Calculated properties

Q: What does PET-OMAD-S (machine-learned potential) give for PdTe2 (space group P-3m1) (-3% biaxial strain in the (0001) plane) (remark: without LO-TO splitting)?
A: The highest-frequency Γ mode without LO–TO splitting is 182 cm^-1.

Task: estimate the MACE-MPA-0 (machine-learned potential) result for cubic KCu<sub>3</sub>VS<sub>4</sub> (space group P-43m, #215) (remark: without LO-TO splitting).
Answer: highest-frequency Γ mode without LO–TO splitting 440 cm^-1

Q: What does PBE give for monoclinic silicon(IV) oxide (space group C2, #5) (remark: without LO-TO splitting)?
A: The highest-frequency Γ mode without LO–TO splitting is 1165 cm^-1.
Experimentally, SiO2 (P42/mnm) has a highest zone-centre phonon of 966.2 cm⁻¹ (Raman).

Q: What does PW91 give for a 2D sheet of HfSSe (isotropic in-plane strain of +0.8%) (remark: without LO-TO splitting)?
A: The highest-frequency Γ mode without LO–TO splitting is 296 cm^-1.

Task: estimate the PBE result for rhombohedral ordered InP<sub>0.5</sub>As<sub>0.5</sub> (space group R3m, #160) (remark: without LO-TO splitting).
Answer: highest-frequency Γ mode without LO–TO splitting 288 cm^-1

Task: estimate the MACE-MPA-0 (machine-learned potential) result for cubic trisodium bismuthide (remark: without LO-TO splitting).
Answer: highest-frequency Γ mode without LO–TO splitting 152 cm^-1

Q: What does CHGNet 0.3.0+D3(BJ) (machine-learned potential) give for hexagonal MoSSe (space group P-6m2, #187) (-1.6% strain applied along the [1-100] axis) (remark: without LO-TO splitting)?
A: The highest-frequency Γ mode without LO–TO splitting is 423 cm^-1.
When MoSSe (P3m1) is measured, the highest zone-centre phonon is 442 cm⁻¹ (film, 1 layer, 10 K, Raman).

Q: What does PBE+D3(BJ) give for ZnTe (space group P6222) (remark: without LO-TO splitting)?
A: The highest-frequency Γ mode without LO–TO splitting is 206 cm^-1.
When ZnTe (zinc blende, F-43m) is measured, the highest zone-centre phonon is 177 cm⁻¹ (single crystal, 300 K, off-resonance Raman).

Q: What does r2SCAN give for In3NPAs (space group Imm2) (remark: without LO-TO splitting)?
A: The highest-frequency Γ mode without LO–TO splitting is 409 cm^-1.

Q: What does SevenNet-0 (machine-learned potential) give for PbMgZr2O6 (space group R3m) (remark: without LO-TO splitting)?
A: The highest-frequency Γ mode without LO–TO splitting is 784 cm^-1.

Q: What does PBEsol give for TiSi2O6 (space group C2) (-1% biaxial strain in the (100) plane) (remark: without LO-TO splitting)?
A: The highest-frequency Γ mode without LO–TO splitting is 1084 cm^-1.

Q: What does r2SCAN give for a 2D sheet of plumbous oxide (remark: without LO-TO splitting)?
A: The highest-frequency Γ mode without LO–TO splitting is 538 cm^-1.

Task: estimate the PET-OMat-S (machine-learned potential) result for hcp metallic silver (ε<sub>biax</sub> = +1.5% in the (0001) plane, all other strains zero) (remark: without LO-TO splitting).
Answer: highest-frequency Γ mode without LO–TO splitting 151 cm^-1

Q: What does SevenNet-l3i5 (machine-learned potential) give for trigonal Pb<sub>2</sub>MgS<sub>2</sub>Se (space group P-3m1, #164) (remark: without LO-TO splitting)?
A: The highest-frequency Γ mode without LO–TO splitting is 237 cm^-1.

Q: What does PBEsol give for defect chalcopyrite mercury selenogallate (+0.75% strain applied along the [001] axis) (remark: without LO-TO splitting)?
A: The highest-frequency Γ mode without LO–TO splitting is 254 cm^-1.

Task: estimate the Tersoff (force field) result for trigonal ordered Ge<sub>0.625</sub>Si<sub>0.375</sub> (space group P3m1, #156) (at 2 GPa) (remark: without LO-TO splitting).
Answer: highest-frequency Γ mode without LO–TO splitting 516 cm^-1

Task: estimate the r2SCAN result for cadmoselite (cadmium(II) selenide) (remark: without LO-TO splitting).
Answer: highest-frequency Γ mode without LO–TO splitting 185 cm^-1

Q: What does MACE-MPA-0 (machine-learned potential) give for orthorhombic TaReMo<sub>2</sub>P<sub>4</sub> (space group Pmm2, #25) (remark: without LO-TO splitting)?
A: The highest-frequency Γ mode without LO–TO splitting is 325 cm^-1.

Q: What does MACE-MPA-0 (machine-learned potential) give for CoIrNi2Si4 (space group Pm) (remark: without LO-TO splitting)?
A: The highest-frequency Γ mode without LO–TO splitting is 395 cm^-1.

Task: estimate the PBE+D3(BJ) result for rhombohedral ordered AlAs<sub>0.5</sub>Sb<sub>0.5</sub> (space group R3m, #160) (remark: without LO-TO splitting).
Answer: highest-frequency Γ mode without LO–TO splitting 361 cm^-1

Q: What does PBEsol give for tetragonal sodium octafluoroprotactinate (space group I4/mmm, #139) (uniaxial strain ∥ [001]: +2.4%, transverse dimensions constant) (remark: without LO-TO splitting)?
A: The highest-frequency Γ mode without LO–TO splitting is 527 cm^-1.

Task: estimate the PET-OMat-S (machine-learned potential) result for orthorhombic CdSnSeTe (space group Pmm2, #25) (remark: without LO-TO splitting).
Answer: highest-frequency Γ mode without LO–TO splitting 147 cm^-1

Task: estimate the MACE-MPA-0 (machine-learned potential) result for rhombohedral InAlS<sub>3</sub> (space group R3c, #161) (remark: without LO-TO splitting).
Answer: highest-frequency Γ mode without LO–TO splitting 329 cm^-1

Q: What does PBEsol give for cubic ordered Ca<sub>0.5</sub>Sr<sub>0.5</sub>SnO<sub>3</sub> (space group Fm-3m, #225) (remark: without LO-TO splitting)?
A: The highest-frequency Γ mode without LO–TO splitting is 833 cm^-1.